Computed values

## rhombohedral Bi (space group No. 166), (0001)-plane biaxial strain: -1%
DFT-PBEsol results
softest optical mode frequency at q = 0 (negative if unstable): 70.57 1/cm

## monoclinic NbWSi₄ (space group No. 12)
DFT-PBE results
lattice parameter along the a axis: 8.670 Å
lattice parameter b: 3.255 Å
length of lattice vector c: 6.517 Å
volumetric mass density: 7.577 g/cm^3
avg. NN distance rNN: 2.651 Å
cell angle beta (conventional cell): 112.0 degrees

## rutile FeF₂ (space group No. 136)
DFT-PBE results
remark: doubtful: it relaxed to a cell whose proportions differ from the given one's by over 8%
atomic volume: 13 Å³ per atom
experiment: volume 12.16 Å³/atom (diffraction)

## trigonal InAl₅As₆ (space group No. 156), +1.2% shear deformation between [1-100] and [11-20]
AM05 results
orientationally averaged effective hole mass (harmonic average): 0.255 mₑ
E_strained − E_unstrained: 0.447 meV per atom
σ_shear: 0.495 GPa

## orthorhombic CdZnGe₄O₁₀ (space group No. 38), (001)-plane biaxial strain: -1.6%
DFT (LDA) results
remark: doubtful
orientationally averaged effective hole mass (harmonic average): 1.281 mₑ

## monoclinic CdZnO₂ (space group No. 8), +3.38% shear deformation between [010] and [100]
SevenNet-0 (machine-learned potential) results
E_strained − E_unstrained: 1.224 meV per atom
σ_shear: 0.798 GPa

## rhombohedral LaAl₂BiO₆ (space group No. 155), lattice fixed to that of LaSc₂BiO₆
DFT-PBE results
avg. NN distance rNN: 2.154 Å
avg. NN distance at the Al site (6 neighbors): 2.074 Å

## bcc In
DFT (LDA) results
atomic volume: 25 Å³ per atom
experiment: In (I4/mmm): volume 26.14 Å³/atom (diffraction)

## TaNbO5 (space group C2/m), +2% uniaxial strain along [010]
BLYP results
computed Eg: 1.6 eV

## SnCdSSe, two-dimensional (2D) nanosheet, lattice fixed to that of SnGeSSe
WC results
computed Eg: 0.0 eV

## hexagonal InAlAs₂ (space group No. 187)
PET-OMat-S (machine-learned potential) results
atomic volume: 26 Å³ per atom

## Si3GeO8 (space group Pmmm), +1.5% uniaxial strain along [100]
PBE0@PBE results
computed minimum vertical band gap: 6.706 eV

## MoS₂, two-dimensional (2D) nanosheet
MS2 results
E_vac − E_VBM: 6.1 eV

## orthorhombic CsCu₂Br₃ (space group No. 63)
PBE+SOC results
computed minimum vertical band gap: 1.817 eV
experiment: optical gap 3.89 eV (powder, photoluminescence excitation peak at room temperature)

## cubic BaTiO3 (space group Pm-3m), +1% uniaxial strain along [110]
DFT-r2SCAN results
effective mass of electrons: 0.65 mₑ
experiment: unstrained BaTiO3 (P4mm): electron mass 6.5 m_e

## orthorhombic FeCoPdNi (space group No. 47), uniaxial [100] strain of -3%
PBE+D2 results
N(E) within ~0.2 eV of EF: 0.688 states/eV per atom
near-EF spin polarization: -58.99 %
largest on-site spin moment: 2.886 Bohr magnetons